DFT results

- Co3Zn (space group R-3m), (10-10) surface, 5.1 Å film: DFT-r2SCAN density of states N(E) averaged over approximately E<sub>F</sub> ± 0.2 eV 0.671 states/eV per atom, spin polarization near the Fermi level -55.41 %, maximum site-projected spin moment 2.081 μ_B
- Ce-Cu-In compound CeCu2In (space group #225): DFT-HSE06 density of states N(E) averaged over approximately E<sub>F</sub> ± 0.2 eV 0.274 states/eV per atom, spin polarization near the Fermi level -3.45 %, maximum site-projected spin moment 0.958 μ_B; vs expt.: ordered moment 0.4 μB (single crystal, for Ce, neutron scattering)
- ordered In<sub>0.5</sub>Ga<sub>0.5</sub>S<sub>0.25</sub>Te<sub>0.75</sub>(11-20) (space group R3m, no. 160), 8.3 Å film: DFT-r2SCAN density of states N(E) averaged over approximately E<sub>F</sub> ± 0.2 eV 0.235 states/eV per atom
- Ag3In (space group I4/mmm): DFT-HSE06 density of states N(E) averaged over approximately E<sub>F</sub> ± 0.2 eV 0.276 states/eV per atom, mean Fermi velocity ⟨v<sub>F</sub>⟩ 13.34 10⁵ m/s
- YbPb(110) (space group P4/mmm, no. 123), 12.5 Å film: DFT-PBEsol (remark: doubtful) density of states N(E) averaged over approximately E<sub>F</sub> ± 0.2 eV 2.124 states/eV per atom
- Sc<sub>2</sub>NiGa, (110)-oriented slab, about 9 Å thick (on the ordered crystal's own axes), with Co for the outermost Ni: HISS density of states N(E) averaged over approximately E<sub>F</sub> ± 0.2 eV 0.606 states/eV per atom
- Mg<sub>4</sub>Pd<sub>5</sub>Au (space group P4/mmm, no. 123): SG4 density of states N(E) averaged over approximately E<sub>F</sub> ± 0.2 eV 0.301 states/eV per atom
- Rh2PdSi2 (space group P4/mbm), (101) surface, 10.3 Å film: HISS density of states N(E) averaged over approximately E<sub>F</sub> ± 0.2 eV 0.284 states/eV per atom